WC run on rock salt SnSb finished: electronic DOS in a window of about ±0.2 eV centered on the Fermi energy = 0.484 states/eV per atom, mean Fermi speed = 12.91 10⁵ m/s
GFN1-xTB (tight binding) run on ZrSi7C8 [R3m] finished: directional harmonic mean hole mass ⟨1/mh*⟩⁻¹ = 1.283 m₀
PBE+D3(BJ) run on P₂Se₃ [Pnma, #62] finished: directional harmonic mean hole mass ⟨1/mh*⟩⁻¹ = 0.283 m₀
PBE run on BaSrHf₂O₆ [P4/mmm, #123] finished: calculated energy gap = 3.71 eV
PBE run on Th2S3-type Ti2O3 [Pnma] finished: volume per atom = 9.2 Å³ per atom [expt.: Ti2O3 (R-3c): volume = 10.44 Å³/atom (diffraction)]
PBEsol+D3(BJ) run on ilmenite-type ZnSnO₃ [R3̄, #148] finished: calculated energy gap = 1.30 eV [expt.: band gap = 3.7 eV (powder, optical absorption)]
PET-OMAD-S (machine-learned potential) run on Rb2MoO4 [Fd-3m] finished: G_VRH = 18.66 GPa, Young's modulus (Voigt–Reuss–Hill average) = 47.51 GPa, elastic stiffness c11 = 71.04 GPa, elastic stiffness c12 = 16.82 GPa, elastic stiffness c44 = 14.47 GPa, Poisson's ratio from the Hill-averaged bulk and shear moduli = 0.273
PBEsol run on Ti3Ta2Al11 [P4mm], +3.6% uniaxial strain along [100], other dimensions held finished: electronic DOS in a window of about ±0.4 eV centered on the Fermi energy = 0.436 states/eV per atom, strain energy Es = 12.46 meV atom⁻¹, applied uniaxial stress (σ > 0 for tension) = 6.967 GPa
PET-OMAD-S (machine-learned potential) run on InB₄P₅ [Cm, #8] finished: G_VRH = 92.94 GPa, Young's modulus (Voigt–Reuss–Hill average) = 226.1 GPa, Poisson's ratio from the Hill-averaged bulk and shear moduli = 0.216, empirical Vickers hardness estimate = 14.03 GPa, longitudinal wave velocity of the polycrystalline aggregate = 8.193 km s⁻¹, transverse wave speed cT in a polycrystalline solid = 4.929 km s⁻¹
r²SCAN+rVV10 run on YIn2AlN4 [P2/m] finished: bulk elastic modulus = 177 GPa
PBE run on ZrGeO4 [P21/c] finished: bulk elastic modulus = 195 GPa [expt.: ZrGeO4 (I41/a): bulk modulus = 238 GPa]
PBEsol run on C₂Si₃ [Cm, #8], under uniaxial strain of -2.4% in the [100] direction finished: electronic DOS in a window of about ±0.2 eV centered on the Fermi energy = 0.125 states/eV per atom, strain energy Es = 6.245 meV atom⁻¹, applied uniaxial stress (σ > 0 for tension) = -7.146 GPa